First-principles data

Task: estimate the r2SCAN result for Pd5V (Cmmm).
Answer: density 10.99 g/cm³, energy above competing phases -9 meV/atom, cohesive energy 4.41 eV/atom and states at Fermi level 1.03 per eV per atom

Task: estimate the r2SCAN result for Ta2NbRu (Fm-3m).
Answer: net magnetic moment 0.0 μB per atom

Task: estimate the r2SCAN+rVV10 result for the (100) surface of Ca6Al2O (C2/m).
Answer: surface energy 0.8 J/m²

Task: estimate the r2SCAN result for As4CdGe2Mg (I-4).
Answer: density 4.84 g/cm³, energy above competing phases 3 meV/atom and cohesive energy 3.01 eV/atom

Q: What does r2SCAN0 give for CuMg15O32Si8 (C2/m)?
A: The density is 3.76 g/cm³ and the energy above competing phases is 54 meV/atom.

Q: What does r2SCAN give for monazite-type CaO4Se (P2_1/c)?
A: The formation energy is -1.8 eV per atom.
In experiments on CaO4Se (phase not stated), the formation enthalpy is -265.25 kcal/mol (298 K).

Q: What does r2SCAN give for La5O12Sn2 (C2/m)?
A: The largest atomic moment is 0.15 μB, the magnetisation is 0.04 T and the size of the spin polarisation at Fermi level is 97 %.

Q: What does r2SCAN give for a NiSi2Ta2(11-2) slab (C2/m) (non-spin-polarized)?
A: The surface energy is 2.4 J/m².

Q: What does HSE06 give for chalcopyrite-type CuN2P?
A: The computed least direct gap is 3.72 eV, the density is 5.30 g/cm³ and the energy above competing phases is -13 meV/atom.

Task: estimate the r2SCAN result for the (113) surface of TiGeSb (P4/nmm).
Answer: surface energy 1.1 J/m²

Q: What does r2SCAN+rVV10 give for MnO8Sn2Sr2 (C2/m)?
A: The computed band gap is 3.0 eV.

Task: estimate the r2SCAN result for normal spinel Al2MgO4.
Answer: depth of the self-trapped hole's level 2.09 eV and hole self-trapping energy 0.672 eV

Q: What does r2SCAN give for C2N3Zr8 (C2/m)?
A: The formation energy is -1.2 eV per atom.

Task: estimate the r2SCAN result for C27FeSi26 (F-43m).
Answer: computed band gap 0.0 eV

Task: estimate the r2SCAN+rVV10 result for Sc8FeCu2 (C2/m).
Answer: shear modulus 38 GPa and Young's modulus 98 GPa

Q: What does r2SCAN give for B6O18Sr7Zr (R-3)?
A: The depth of the self-trapped hole's level is 2.47 eV and the hole self-trapping energy is 1.042 eV.

Task: estimate the RPBE result for a Hf2Te(100) slab (C2/m) (slab: large).
Answer: adsorption energy of S by RPBE -3.03 eV

Q: What does r2SCAN give for Na2O4W (Fd-3m)?
A: The volume is 13 Å³ per atom.
Measurements on Na2O4W (Fd-3m) find a volume of 13.59 Å³/atom (298 K, diffraction).

Task: estimate the r2SCAN result for D019 GaMn3.
Answer: density 6.70 g/cm³, energy above competing phases 19 meV/atom, cohesive energy 3.28 eV/atom and states at Fermi level 0.59 per eV per atom
Experimentally, GaMn3 (tetragonal, I4/mmm) has a density of 7184 kg/m³ (300 K, from X-ray cell).

Task: estimate the r2SCAN+rVV10, against HSE06's band edges result for a C atom occupying a P lattice site in AsMg2P3Sn2 (C2).
Answer: defect's acceptor level, above the valence-band top 0.19 eV and defect's deepest level, from the nearer band edge 0.19 eV

Q: What does r2SCAN+rVV10 give for a BiPd2Sn(101) slab (Pmmn)?
A: The work function is 4.5 eV.

Q: What does r2SCAN give for a N9ScTi9(-121) slab (P-1)?
A: The work function is 2.7 eV.

Task: estimate the r2SCAN+rVV10 result for Au3HgSr2 (Cm).
Answer: bulk modulus 62 GPa

Task: estimate the band alignment in G0W0 (on r2SCAN's bands) result for a Cd2Nb2O7(110) slab (Fd-3m) (remark: a learned potential puts a cut that couldn't be used 0.19 J/m² lower; the crystal distorts in a learned potential).
Answer: ionisation energy by G0W0 8.59 eV